Calculated properties

Formula, Space group, System, Method, Remark, Result, measured
alpha-ThSi2-type lanthanum disilicide, -, -, GGA-PBEsol, -, mass per unit volume 5.134 g/cc; average nearest-neighbor distance 2.604 angstrom; lattice parameter a 4.279 angstrom; lattice parameter c 13.79 angstrom; average nearest-neighbor distance at the 12-coordinate La site 3.204 angstrom, "density 5 g/cm³ (tetragonal, ThSi2 type), a = 4.31, c = 13.8 Å (β, α-ThSi2 type)"
Pb2SnSe3, I4/mmm, -, GGA-PBE, doubtful: it includes the strain energy of another functional's geometry, heat of formation -0.5 eV atom⁻¹, -
cubic magnesium orthosilicate (Mg2SiO4), Fd-3m, -, GGA-PBEsol, -, "softest optical mode frequency at q = 0 (negative if unstable) 201.9 1/cm; κl,avg (300 K) 31.30 W/m·K; average κL at 300 K (isotopically pure) 32.22 W/m·K", "Mg2SiO4 (forsterite, Pnma): thermal conductivity 5.573 W/(m K)"
MgGeN2, P3m1, -3% biaxial strain in the (0001) plane, GGA-PBEsol, -, lattice parameter a 3.113 angstrom; lattice parameter c 5.445 angstrom; mass per unit volume 4.541 g/cc; average nearest-neighbor distance 1.854 angstrom; distance from magnesium to the closest atom in its first coordination shell 1.959 angstrom; longest Mg–neighbour distance in the first coordination sphere 2.142 angstrom, "unstrained MgGeN2 (Pna21): density 4.41 g/cm³ (X-ray density, X-ray powder diffraction)"
trigonal AlSrSiH, P3m1, (0001) plane strained biaxially by -2.25%, GGA-PBEsol, -, c33 67.52 GPa; c44 46.48 GPa; strain energy 10.92 meV atom⁻¹; avg. in-plane stress (+ = tension) -4.247 GPa; ν_VRH 0.212; vL (polycrystal) 6.093 km/s, -
Be, P63/mmc, at 5 GPa, GGA-PBEsol, doubtful, intrinsic resistivity at 300 K 3 uOhm cm, "Be (P63/mmc) at ambient pressure: resistivity 4 μΩ cm (298 K, conductivity)"
tetragonal ordered Ta0.5Nb0.5, P4/nmm, cell parameters taken from TaMo, GGA-PBEsol, -, "average DOS within approximately ±0.2 eV of the Fermi level 1.237 states/eV per atom; average vF 5.506 10⁵ m/s; unscreened plasma energy averaged over polarisation directions 9.027 eV; basal-plane Drude plasma energy ħω_p 8.976 eV; bare c-axis plasma frequency ωp,c 9.129 eV; ρ0λ averaged over transport directions 4.151 10⁻¹⁶ Ω m²", -
tetragonal VRb3O8, I-42m, -, GGA-PBEsol, -, static dielectric constant 10, -
trigonal GaSrSiH, P3m1, -, GGA-PBEsol, -, volume per atom 18 A^3/atom, volume 19.00 Å³/atom (diffraction)
tetragonal HfTi2C2N, I4mm, -, DFT-LDA, -, heat of formation -1.3 eV atom⁻¹, -
C15 yttrium dialuminide, -, -, r²SCAN, -, volume per atom 20 A^3/atom, -
zinc-blende GaSb, F-43m, at 4 GPa, WC, -, harmonic average of the effective mass of holes over crystal directions 0.061 m₀, GaSb (F-43m) at ambient pressure: hole mass 0.06 m_e (smallest effective mass)
germanium-I, -, -, GGA-PBE, -, volume per atom 24 A^3/atom, "volume 22.63 Å³/atom (298 K, diffraction)"
hexagonal ordered Ge0.5Si0.5C, P-6m2, uniaxial [1-100] strain of -3%, PBE+D3, doubtful, electron effective mass 0.50 m₀, -
tetragonal Nb2TiCN2, I4/mmm, -, DFT-LDA, -, average DOS within approximately ±0.2 eV of the Fermi level 0.354 states/eV per atom, -
BaSn5, P6/mmm, on the lattice of BaAu5, r²SCAN, -, average DOS within approximately ±0.2 eV of the Fermi level 0.465 states/eV per atom, -
purple plague (AuAl2), -, (110) plane strained biaxially by +1.6%, PET-OMat-S (machine-learned potential), without LO-TO splitting, top zone-centre optical mode 240 1/cm, -
zinc-blende GaP, F-43m, -, GGA-PBEsol, without LO-TO splitting, top zone-centre optical mode 357 1/cm, "highest zone-centre phonon 367.3 cm⁻¹ (zinc blende, 300 K, Raman scattering)"
hexagonal TaC2, P6/mmm, -, TPSS, -, average DOS within approximately ±0.2 eV of the Fermi level 0.436 states/eV per atom; average vF 7.852 10⁵ m/s, -
Ge5Sn, I-4m2, -, GGA-PBEsol, -, mass per unit volume 5.399 g/cc; average nearest-neighbor distance 2.502 angstrom; lattice parameter a 4.114 angstrom; lattice parameter c 17.51 angstrom; average nearest-neighbor distance at the 4-coordinate Sn site 2.606 angstrom, -
Nb4Si2CN, P-3m1, on the lattice of Nb4Al2CN, RPBE, -, average DOS within approximately ±0.2 eV of the Fermi level 0.605 states/eV per atom, -
GaAl2Sb2As, I-4m2, -, HSE06@PBE, -, calculated minimum vertical band gap 1.038 eV, -
beta-lithium aluminide, -, uniaxial [110] strain of +2%, GGA-PBEsol, -, volume per atom 16 A^3/atom, -
zinc-blende InP, F-43m, at 2 GPa, GGA-PBE, -, volume per atom 26 A^3/atom, InP (F-43m) at ambient pressure: volume 25.03 Å³/atom (diffraction)